First-principles data

AuBiCl₄ (space group Cmmm), at 1.5 GPa by HSE06@PBE => computed electronic band gap 1.95 eV
Mo₂SSe₃, free-standing 2D crystal, +4% uniaxial strain along a shortest lattice vector, other dimensions held by PBE (remark: without LO-TO splitting) => ω_max(Γ) 393 cm⁻¹
SnZn₃Se₄ (space group P4/mmm) by rev-vdW-DF2 => ΔEf -0.40 eV atom⁻¹
CuAu-ordered GaInP2 (space group P-4m2) by optB88-vdW => cell volume per atom 23.9 Å³/atom
Fe3Ir3AsP2 (space group Pm) by LDA => density of states within about 0.2 eV of the Fermi energy 0.574 states/eV per atom, spin polarization P close to the Fermi level -69.26 %, largest on-site spin moment 2.313 μB
Ta3Se2S4, sheet, on the lattice of Mo3Se2S4 by PBEsol => density of states within about 0.2 eV of the Fermi energy 0.769 states/eV per atom
Rb3ZnCl5 (space group I4/mcm) by PBEsol => cell volume per atom 29.7 Å³/atom
CuPt-ordered In₂PAs (space group R3m), -0.5% uniaxial strain along [0001] by PBEsol => total energy per atom referenced to zero strain 0.199 meV atom⁻¹, uniaxial tensile stress (negative in compression) -0.469 GPa
GeSb2Te4, sheet by WC (remark: doubtful) => valence band maximum below the vacuum level 5.05 eV
NbCrN₂ (space group P-6m2) by PET-OMat-S (machine-learned potential) => single-crystal elastic constant C44 145.0 GPa, Hill-averaged Poisson ratio 0.241, isotropic aggregate VP 8.100 km/s, polycrystalline transverse sound velocity 4.733 km/s, Debye temperature from elastic constants 731.9 K
wurtzite aluminium arsenide, on the lattice of GaAs by PET-OMAD-S+D3(BJ) (machine-learned potential) (remark: without LO-TO splitting) => ω_max(Γ) 371 cm⁻¹; vs experimental value: unstrained AlAs (zinc blende, F-43m): highest zone-centre phonon 363 cm⁻¹ (Raman)
Ge₂HfN₄ (space group Pm), +1.5% biaxial strain in the (010) plane by PBE (remark: doubtful) => directionally averaged hole effective mass (harmonic mean) 1.285 m₀
CaMgMnO₄ (space group Fmm2) by SevenNet-l3i5 (machine-learned potential) => maximum zone-centre phonon frequency ω_max of the modelled cell 830.9 cm⁻¹
RbNa7Fe2O6 (space group C2/m) by PBE+U => magnetization M 0.50 μB/atom
SnSiO₄ (space group C2), +1.5% uniaxial strain along [010], other dimensions held by PBEsol => computed electronic band gap 2.96 eV
TiSiC₂ (space group P3m1) by HSE06 => computed minimum direct band gap 2.236 eV
LuYOsMg (space group F-43m), +1.6% uniaxial strain along [110] by PBEsol => cell volume per atom 20.8 Å³/atom
MgCdZn₄O₆ (space group P2/m), +0.8% biaxial strain in the (001) plane by r²SCAN => cell volume per atom 10.4 Å³/atom
rhombohedral elemental bismuth (space group R-3m), at 1.5 GPa by LDA (remark: doubtful) => density of states within about 0.2 eV of the Fermi energy 0.070 states/eV per atom
LiAgCl₂ (space group P3m1) by PET-OMat-S (machine-learned potential) => single-crystal elastic constant C44 5.95 GPa
CdMg₆Se₃Te₄ (space group R3m) by PET-OMat-S (machine-learned potential) => B0 38 GPa
GeSi₂N₄ (space group Cc), -3% biaxial strain in the (001) plane by MACE-MPA-0 (machine-learned potential) => total energy per atom referenced to zero strain 29.15 meV atom⁻¹, direction-averaged in-plane stress σip (positive for tension) -15.51 GPa
BiScS₃, free-standing 2D crystal by LDA => valence band maximum below the vacuum level 6.61 eV
EuZrC₄ (space group C2/m) by PBEsol => density of states at the Fermi level 0.365 states/eV per atom, spin polarization P close to the Fermi level 41.34 %, largest on-site spin moment 6.361 μB
HfO₂ (hafnium dioxide) (space group P2₁/c), on the lattice of TiO2 by optB88-vdW (remark: doubtful) => CBM effective mass 0.88 m₀
Li₄SnSiP₄ (space group Amm2), at 12 GPa by SCAN => density of states within about 0.2 eV of the Fermi energy 0.161 states/eV per atom
MgTiO3 (space group C2/m), +1% biaxial strain in the (001) plane by r²SCAN => a 11.27 Å, b 2.979 Å, lattice parameter c 6.518 Å, volumetric mass density 3.781 g/cm^3, average distance from each atom to its closest neighbor 1.901 Å, minimum distance from O to its nearest neighbors 1.761 Å; vs experimental value: unstrained MgTiO3 (R-3): density 3.91 g/cm³ (298 K)
Al3Zn (space group Pm-3m) by LAK => cell volume per atom 15.9 Å³/atom
hexagonal close-packed cadmium metal, +2% biaxial strain in the (0001) plane by r²SCAN => density of states within about 0.2 eV of the Fermi energy 0.250 states/eV per atom, direction-averaged in-plane stress σip (positive for tension) 2.321 GPa
PbTi₂SnO₆ (space group P4mm) by PBEsol => B0 72 GPa
AgSb₃ (space group Pm-3m) by PBEsol (remark: doubtful) => density of states within about 0.2 eV of the Fermi energy 0.600 states/eV per atom, average band velocity magnitude at EF 6.423 10⁵ m/s
Ti₄Co₇Ge₆ (space group Im-3m) by PBEsol => computed electronic band gap 0.00 eV